When BaCaNb2O6 (Fm-3m) is calculated with MACE-MPA-0 (machine-learned potential), the ΔE_f is -2.85 eV per atom. When Ge5SiN8 (R-3m) is calculated with MACE-MPA-0+D3(BJ) (machine-learned potential), the bulk modulus is 218 GPa. When yttrium lithium fluoride (R-3m) is calculated with PBE (remark: without LO-TO splitting), the highest-frequency Γ mode without LO–TO splitting is 451 cm-1. Experiment gives LiYF4 (I41/a) a highest zone-centre phonon of 447 cm⁻¹ (Raman). When FeSbAs (Pmn21) (+1% biaxial strain in the (001) plane, other dimensions held) is calculated with PET-OMAD-S (machine-learned potential), the strain energy is 3.132 meV atom⁻¹ and the average in-plane stress (tensile positive) is 2.871 GPa. When MnTiO2Br2 (Pmm2) (+2% biaxial strain in the (001) plane) is calculated with rev-vdW-DF2, the net magnetic moment μ is 0.83 μB/atom. When epsilon-gallium selenide is calculated with PBE+D3(BJ), the second-order elastic constant C33 is 34.49 GPa and the second-order elastic constant C44 is 10.61 GPa. Measurements on it find a C33 of 34 GPa (295 K, ultrasound) and a C44 of 9 GPa (295 K, ultrasound). When LaMg2Te3F (P-6m2) (+2.4% biaxial strain in the (0001) plane) is calculated with r²SCAN, the theoretical direct gap E_g,dir is 1.750 eV. We ran EAM (force field) on NiCo2Ag (I4/mmm) (remark: without LO-TO splitting) and found that its highest-frequency Γ mode without LO–TO splitting is 259 cm-1. When Na2ZnGe (Cmcm) is calculated with SevenNet-0 (machine-learned potential), the ΔE_f is -0.17 eV per atom. When ordered Sn0.25Si0.75S2 (C2) (+1.8% shear strain between [010] and [001]) is calculated with PBE, the electron effective mass m* is 0.61 m0. We ran r²SCAN on K3Cl2I (P-6m2) (at 6 GPa) and found that its electron effective mass m* is 0.44 m0. We ran r²SCAN on zirconium nitride (P63/mmc) (-0.5% biaxial strain in the (11-20) plane) (remark: without LO-TO splitting) and found that its highest-frequency Γ mode without LO–TO splitting is 632 cm-1. We ran PBEsol on a 2D slab of VHf3SSe7 and found that its ΔE_f is -1.14 eV per atom. We ran PBE+U on Ga17Ag5Y4Eu2 (C2/m) and found that its lattice parameter along the a axis is 16.21 Å, its unit cell dimension b is 4.378 Å, its length of lattice vector c is 16.35 Å and its angle β between the conventional lattice vectors a and c is 106.4 deg. When Mg3Cd2S3Se2 (R3m) is calculated with PBEsol, the ΔE_f is -1.02 eV per atom. When Pt2PdNiSi4 (Pm) (-0.75% biaxial strain in the (001) plane) is calculated with r²SCAN, the theoretical VBM–CBM gap is 0.00 eV.